Calculated properties

PBEsol predicts that HgZn3S3Te [R3m] (+0.8% uniaxial strain along [1-100]) (remark: without LO-TO splitting) has a highest phonon wavenumber at q = 0 (without LO–TO splitting) of 320 cm^-1.
PBEsol gives NaNiO2 (sodium nickel oxide) [P21/c, monoclinic] (remark: without LO-TO splitting) a highest phonon wavenumber at q = 0 (without LO–TO splitting) of 554 cm^-1.
PBEsol predicts that KAcPb2Se4 [I4/mmm] (remark: without LO-TO splitting) has a highest phonon wavenumber at q = 0 (without LO–TO splitting) of 191 cm^-1.
r²SCAN predicts that Cu2AlBSe4 [I-4] (remark: without LO-TO splitting) has a highest phonon wavenumber at q = 0 (without LO–TO splitting) of 539 cm^-1.
HSE06 gives Ga3AlAs2Sb2 [Pmm2, orthorhombic] (remark: without LO-TO splitting) a highest phonon wavenumber at q = 0 (without LO–TO splitting) of 359 cm^-1.
PET-MAD-S 1.6 (machine-learned potential) gives Pb4CdS5 [R-3m, rhombohedral] (remark: without LO-TO splitting) a highest phonon wavenumber at q = 0 (without LO–TO splitting) of 259 cm^-1.
PET-MAD-S 1.6 (machine-learned potential) gives YAu2Si2 [I4/mmm, tetragonal] (remark: without LO-TO splitting) a highest phonon wavenumber at q = 0 (without LO–TO splitting) of 496 cm^-1.
PBEsol gives LaMnSbO6 [P312, trigonal] (remark: without LO-TO splitting) a highest phonon wavenumber at q = 0 (without LO–TO splitting) of 669 cm^-1.
PET-MAD-S 1.6 (machine-learned potential) predicts that PbZn3S2Se2 [Pm, monoclinic] (same cell size and shape as HgZn3S2Se2) (remark: without LO-TO splitting) has a highest phonon wavenumber at q = 0 (without LO–TO splitting) of 346 cm^-1.
MACE-MPA-0+D3(BJ) (machine-learned potential) predicts that LiInO2 (lithium indium oxide) [R-3m, rhombohedral] (remark: without LO-TO splitting) has a highest phonon wavenumber at q = 0 (without LO–TO splitting) of 489 cm^-1.
r²SCAN gives MoAl [Fd-3m, cubic] (remark: without LO-TO splitting) a highest phonon wavenumber at q = 0 (without LO–TO splitting) of 363 cm^-1.
HSE06 gives TiPd2 [I4/mmm] (-1% uniaxial strain along [001]) (remark: without LO-TO splitting) a highest phonon wavenumber at q = 0 (without LO–TO splitting) of 219 cm^-1.
r²SCAN gives BeHgZn2S4 [R3m, rhombohedral] (-1.5% uniaxial strain parallel to [1-100]) (remark: without LO-TO splitting) a highest phonon wavenumber at q = 0 (without LO–TO splitting) of 598 cm^-1.
r²SCAN predicts that CsVTe3 [C2221, orthorhombic] (same cell size and shape as CsVSe3) (remark: without LO-TO splitting) has a highest phonon wavenumber at q = 0 (without LO–TO splitting) of 330 cm^-1.
PET-OMat-S (machine-learned potential) predicts that TiBiS2 [P-6m2, hexagonal] (remark: without LO-TO splitting) has a highest phonon wavenumber at q = 0 (without LO–TO splitting) of 374 cm^-1.
r²SCAN predicts that CdGa4Sb4Te [R3m, rhombohedral] (same cell size and shape as CdGa4Bi4Te) (remark: without LO-TO splitting) has a highest phonon wavenumber at q = 0 (without LO–TO splitting) of 199 cm^-1.
LDA gives RbKZnSn [P21/m, monoclinic] (+3.6% isotropic strain within the (001) plane) (remark: without LO-TO splitting) a highest phonon wavenumber at q = 0 (without LO–TO splitting) of 240 cm^-1.
PBEsol gives YScN2 [Pmmn] (+0.75% biaxial strain in the (001) plane) (remark: without LO-TO splitting) a highest phonon wavenumber at q = 0 (without LO–TO splitting) of 572 cm^-1.
r²SCAN predicts that AgMnO2 [C2/m, monoclinic] (remark: not the ground state; without LO-TO splitting) has a highest phonon wavenumber at q = 0 (without LO–TO splitting) of 640 cm^-1.
r2SCAN+rVV10 predicts that PdSiS3 [C2/m, monoclinic] (-0.75% uniaxial strain parallel to [010]) (remark: without LO-TO splitting) has a highest phonon wavenumber at q = 0 (without LO–TO splitting) of 573 cm^-1.
r²SCAN predicts that CdHg2ZnS4 [Cm, monoclinic] (-0.5% uniaxial strain parallel to [100]) (remark: without LO-TO splitting) has a highest phonon wavenumber at q = 0 (without LO–TO splitting) of 314 cm^-1.
rigid-ion Morse (force field) predicts that Ba2GeO4 (barium orthogermanate) [Fddd, orthorhombic] (remark: without LO-TO splitting) has a highest phonon wavenumber at q = 0 (without LO–TO splitting) of 860 cm^-1.
PET-MAD-S 1.6 (machine-learned potential) gives LaLuPt2 [Amm2] (remark: without LO-TO splitting) a highest phonon wavenumber at q = 0 (without LO–TO splitting) of 132 cm^-1.
PBEsol predicts that Na2Li2SrP2 [R-3m] (remark: without LO-TO splitting) has a highest phonon wavenumber at q = 0 (without LO–TO splitting) of 384 cm^-1.
HSE06 predicts that MgCd5Te6 [C222] (+3% shear strain between [010] and [001]) (remark: without LO-TO splitting) has a highest phonon wavenumber at q = 0 (without LO–TO splitting) of 248 cm^-1.
PBEsol+D3(BJ) predicts that In3GaP4 [P3m1, trigonal] (remark: without LO-TO splitting) has a highest phonon wavenumber at q = 0 (without LO–TO splitting) of 371 cm^-1.
HSE06 gives CN [Pnnm, orthorhombic] (-4.5% isotropic strain within the (010) plane) (remark: without LO-TO splitting) a highest phonon wavenumber at q = 0 (without LO–TO splitting) of 1547 cm^-1. When unstrained CN (Pbca) is measured, the highest zone-centre phonon is 2340 cm⁻¹ (20 K, Raman spectroscopy).
r²SCAN gives Be3ZnSe4 [P-43m] (at 10 GPa) (remark: without LO-TO splitting) a highest phonon wavenumber at q = 0 (without LO–TO splitting) of 620 cm^-1.
HSE06 gives La2ZnO2 [I4/mmm, tetragonal] (remark: without LO-TO splitting) a highest phonon wavenumber at q = 0 (without LO–TO splitting) of 407 cm^-1.
r²SCAN gives TlHF2 [R-3m, rhombohedral] (-0.5% uniaxial strain parallel to [0001]) (remark: without LO-TO splitting) a highest phonon wavenumber at q = 0 (without LO–TO splitting) of 1210 cm^-1.
PBEsol predicts that In3VSe4 [I-43m, cubic] (remark: without LO-TO splitting) has a highest phonon wavenumber at q = 0 (without LO–TO splitting) of 373 cm^-1.
BEEF-vdW gives In3GaAs4 [P-4m2] (+1.5% biaxial strain in the (110) plane, other dimensions held) (remark: without LO-TO splitting) a highest phonon wavenumber at q = 0 (without LO–TO splitting) of 224 cm^-1.